Simulation summary

Calculations on FrAu$_3$S$_2$ (space group P-3m1) with HSE06 yield a computed minimum direct band gap of 3.224 eV. Calculations on CsAgPdO$_2$ (space group C2/m) with WC (remark: doubtful: the gap is so narrow that the bands may be crossed or inverted) yield a computed minimum direct band gap of 0.241 eV. With AM05, we obtain for Rb$_2$CdF$_4$ (space group I4/mmm) a computed minimum direct band gap of 4.708 eV. With HSE06, we obtain for Ga$_5$Al$_3$Sb$_4$As$_4$ (space group Amm2) ([100] axis strained uniaxially by +3%) a computed minimum direct band gap of 0.762 eV. With HSE06, we obtain for LaO$_2$ (space group Amm2) a computed minimum direct band gap of 4.841 eV. Calculations on ScGaAl$_2$N$_4$ (space group P3m1) (under 6 GPa) with HSE06 yield a computed minimum direct band gap of 4.432 eV. With HSE06, we obtain for tetragonal double perovskite Sr$_2$GaSbO$_6$ a computed minimum direct band gap of 3.234 eV. With GW (G₀W₀@r2SCAN), we obtain for tetragonal rutile tin dioxide a computed minimum direct band gap of 3.031 eV. In experiments on it, the band gap is 3.6 eV (bulk). With r²SCAN, we obtain for HgZnS2 (space group Pmc21) a computed minimum direct band gap of 0.976 eV. With revTPSS, we obtain for GeSi$_3$ (space group P-4m2) (under 1.5 GPa) a computed minimum direct band gap of 0.512 eV. With B3PW91, we obtain for ScAlCO (space group R-3m) a computed minimum direct band gap of 2.726 eV. Calculations on K$_5$AuBi$_2$ (space group R-3m) with TPSSh yield a computed minimum direct band gap of 1.020 eV. Calculations on Ga$_3$Al$_2$N$_5$ (space group I-4m2) (under 4 GPa) with mBEEF yield a computed minimum direct band gap of 3.102 eV. When Al0.4Ga0.6N (alloy, wurtzite, P63mc) is measured, the band gap is 4.22 eV (film, 295 K, optical transmission). With HSE06, we obtain for HfZrO$_4$ (HZO) (space group Pc) (+1% biaxial strain parallel to (001)) a computed minimum direct band gap of 5.795 eV. Calculations on Cd3Zn2Se2Te3 (space group Imm2) (-1% biaxial strain in the (010) plane) with HSE12+SOC yield a computed minimum direct band gap of 1.514 eV, a strain energy per atom of 1.529 meV/atom and a direction-averaged in-plane stress σ$_{ip}$ (positive for tension) of -0.820 GPa. With RS-DDH, we obtain for ThOHCl (space group R-3m) a computed minimum direct band gap of 6.146 eV. Calculations on Mg$_3$Zn$_2$O$_5$ (space group Immm) with HSE06 yield a computed minimum direct band gap of 4.840 eV. With DD-RSH-CAM, we obtain for GaAl$_3$N$_4$ (space group C2/m) (under 8 GPa) a computed minimum direct band gap of 5.889 eV. When Al0.75Ga0.25N (alloy, wurtzite, P63mc) is measured, the band gap is 5.25 eV (film, 300 K, deep-UV photoluminescence). Calculations on Sc2O2S (space group P63/mmc) with PBEsol yield a computed minimum direct band gap of 2.662 eV. Calculations on Cd$_2$OTe (space group I-42d) (+3% biaxial strain parallel to (001)) with HSE06 yield a computed minimum direct band gap of 0.582 eV, a strain energy per atom of 4.787 meV/atom and a direction-averaged in-plane stress σ$_{ip}$ (positive for tension) of 1.020 GPa. With PBEsol, we obtain for HfPbGe$_2$O$_8$ (space group Pmmm) (cell parameters taken from HfSnGe$_2$O$_8$) a computed minimum direct band gap of 0.800 eV. Calculations on Zn$_5$SSe$_4$ (space group R3m) with HSE06 yield a computed minimum direct band gap of 2.390 eV. As measured, ZnS0.2Se0.8 (P63mc) has a band gap of 2.84 eV (nanostructure, UV-vis absorption edge). Calculations on ZrGeO$_4$ (zirconium germanate) (space group Cmmm) (-0.75% biaxial strain parallel to (001)) with LDA yield a computed minimum direct band gap of 1.310 eV. Calculations on ZnTiO$_3$ (zinc metatitanate) (space group Cmc2$_1$) ([010] axis strained uniaxially by -1.5%) with DD-RSH-CAM yield a computed minimum direct band gap of 5.397 eV. Experiment gives unstrained ZnTiO3 (R-3) a band gap of 3.06 eV. Calculations on AtCl$_3$ (space group Cmc2$_1$) with DD-r2SCANH yield a computed minimum direct band gap of 2.807 eV. Calculations on rutile hafnium oxide (space group P4$_2$/mnm) (-2% biaxial strain parallel to (001)) with HSE06 yield a computed minimum direct band gap of 5.763 eV. As measured, unstrained HfO2 (monoclinic, P21/c) has a smallest direct gap of 5.61 eV (powder, 300 K, diffuse reflectance). With HSE06, we obtain for Cd$_5$STe$_4$ (space group I-4) ([001]–[110] shear strain: +1.12%) a computed minimum direct band gap of 1.512 eV, a strain energy per atom of 0.280 meV/atom and a shear stress of 0.242 GPa. Calculations on LuAlCO (space group R-3m) (cell parameters taken from ScAlCO) with HSE06 yield a computed minimum direct band gap of 2.103 eV. Calculations on Al2Te3 (space group Cc) with HSE06 yield a computed minimum direct band gap of 2.324 eV. Measurements on Al2Te3 (wurtzite, P63mc) find an optical gap of 2.2 eV (300 K). With HSE12, we obtain for Mg$_2$CaBN$_3$ (space group P6$_3$/mmc) (-1.5% biaxial strain parallel to (0001)) a computed minimum direct band gap of 2.448 eV, a strain energy per atom of 3.996 meV/atom and a direction-averaged in-plane stress σ$_{ip}$ (positive for tension) of -3.091 GPa. With HSE06, we obtain for CuTlI$_4$ (space group I-4) a computed minimum direct band gap of 1.276 eV. Calculations on zinc-blende MgSe (space group F-43m) with r²SCAN yield a computed minimum direct band gap of 3.338 eV. As measured, it has a band gap of 4.05 eV (zinc blende, 300 K).